Simulation summary

Calculations on the (110) InTiF4 surface (P-43m) (7.2-Å-thick slab) with PBE yield a largest local magnetic moment (spin contribution) of 0.887 μ_B. With rVV10, we obtain for Mn substituting for Cr in rhombohedral CrCl3 (R-3) (1 in 8) (remark: doubtful) a largest local magnetic moment (spin contribution) of 2.595 μ_B. With r2SCAN+rVV10, we obtain for NaFeF3 (Cmcm) a largest local magnetic moment (spin contribution) of 3.441 μ_B. When NaFeF3 (Pnma) is measured, the ordered moment is 4.25 μB (for Fe, at 2 K, by neutron diffraction, on a powder). Calculations on La3FeO6 (R3) with RPBE yield a largest local magnetic moment (spin contribution) of 4.053 μ_B.